Simulation summary

## Ge (germanium) in P43212, (001)-oriented surface, 5.3 Å film, hydrogen-capped
HSE06 results
calculated bandgap energy: 2.52 eV

## InGaAl2N4 in P2221, neutral vacant Al site (site 2 of 2), 32-atom cell
revTPSS results
calculated energy gap between occupied and unoccupied states: 0.045 eV

## CsCl-type CaHg
MACE-MPA-0 (machine-learned potential) results
volume per atom: 27.5 A^3/atom

## LiAgF2 in I-42d, Li-site Cd, 1 in 8
PBE results
ΔE_sub: 2.89 eV

## Sr3Zn6As2PSb3 in P31m
PBEsol results
volume per atom: 23.8 A^3/atom

## hcp aluminum in P63/mmc, (10-10)-oriented surface, 12.3 Å film
PW91 results
work function Φ: 4.24 eV
experimental value: Al (Fm-3m): work function = 4.28 eV (clean metal electrode)

## NbFeSb in F-43m, W substituting for Nb, 1 in 8
r2SCAN results
calculated largest E_g near the Fermi energy: 0.541 eV
calculated energy gap between occupied and unoccupied states: 0.000 eV
experimental value: undoped NbFeSb (F-43m): band gap = 0.41 eV (room-temperature FTIR reflectance)

## TiSiC2 in P3m1, C-site B (next to 3 Si and 1 Ti), 25% B
r2SCAN results
a: 3.229 Å
c lattice constant: 10.97 Å
avg. dopant–NN distance (4 neighbors): 2.096 Å
lattice volume change on a per-atom basis: 5.832 %

## Si2CGe in Pmn21, (100) surface, 5.1 Å film
LDA results
density of states within about 0.2 eV of the Fermi energy: 0.447 states/eV per atom

## Ti2NbCN2 in Immm
PBEsol results
density of states within about 0.2 eV of the Fermi energy: 0.367 states/eV per atom

## MgCdSe2 in I-42d, (110)-oriented surface, 10.6 Å film
PBE0@PBE results
EA: 3.45 eV

## cinnabar cadmium telluride in P3121, (10-10)-oriented surface, 13.1 Å film
PBEsol results
EA: 4.00 eV
experimental value: CdTe (F-43m): electron affinity = 4.5 eV (300 K)

## Zr4AlPb in P-6m2
PBE results
density of states within about 0.2 eV of the Fermi energy: 0.822 states/eV per atom

## anhydrite (CaSO4) in Cmcm, (100) surface, 10.5 Å film
LDA results
EA: 2.14 eV

## GeCrTe3 in R-3, 2D slab, 2 layers
MACE-MPA-0+D3(BJ) (machine-learned potential) results
energy of cleavage: 0.49 J/m²

## Sc2Y2AlN5 in R3m, neutral vacant Sc site (site 1 of 2), 30-atom cell
PBEsol results
mean radial shift ⟨Δr⟩ of the defect's first neighbours (negative if inward): 0.163 Å
largest displacement of a host atom: 0.166 Å

## Mg5ZnO6 in Cmmm, (010) surface, 6.3 Å film
PBEsol results
EA: 2.13 eV

## Sb4Se2STe3 in P1
r2SCAN+D3(BJ) results
remark: doubtful: it includes the strain energy of another functional's geometry
excess enthalpy over a mechanical mixture of P1 Sb4S3Te3 and P1 Sb4Se3Te3: 1.229 meV atom⁻¹

## Fe2CoNi in P4/mmm, (110) surface, 8.1 Å film
LDA results
calculated bandgap energy: 0.00 eV

## MoReNi4 in C2/m, (100)-oriented surface, 7.6 Å film
PBE results
work function Φ: 5.15 eV

## Sb4SeS5, 2D slab
r2SCAN results
remark: doubtful: it includes the strain energy of another functional's geometry
E_form: -0.25 eV per atom

## CrTaO4 (chromium tantalate) in I41md, (110)-oriented surface, 7.0 Å film
r2SCAN+rVV10 results
magnetic moment: 0.50 μB/atom

## rhombohedral antimony telluride, 2D slab, 2 layers
r2SCAN+D4 results
EA: 4.23 eV

## CuAu-ordered GaAlAs2 in P-4m2
LDA results
volume per atom: 22.6 A^3/atom

## Ag3Zn in Pm-3m
vdW-DF results
calculated bandgap energy: 0.00 eV

## MnFe2Co4Ni5 in Pmmm
PBEsol results
density of states within about 0.4 eV of the Fermi energy: 1.042 states/eV per atom
spin polarization around the Fermi energy: -15.83 %
largest atomic spin magnetic moment: 2.688 μB

## Fe5Co3 in Im-3m, Co-site Mn, 1 in 12
PBEsol results
a: 5.603 Å
avg. dopant–NN distance (8 neighbors): 2.425 Å
lattice volume change on a per-atom basis: 0.006 %

## GeSiCSn in R3m
PBE results
density of states within about 0.2 eV of the Fermi energy: 0.041 states/eV per atom

## Pb3ICl5, sheet
HSEsol results
calculated bandgap energy: 3.73 eV

## wurtzite InN in P63mc, Mg substituting for In, 1 in 18
PBE results
a: 3.571 Å
c lattice constant: 5.772 Å
avg. dopant–NN distance (4 neighbors): 2.122 Å
lattice volume change on a per-atom basis: -0.959 %

## Ga2TeSe, neutral Se-on-Ga antisite defect (next to 1 Ga and 3 Te) in a sheet, 64-atom cell, from the pure elements
PBE+D3 results
remark: doubtful: it includes the strain energy of another functional's geometry
E_f: 2.13 eV

## Ru2PtNi2Al5 in P4/mmm, (110)-oriented surface, 4.3 Å film
PET-OMat-S (machine-learned potential) results
surface energy per unit area: 1.71 J/m²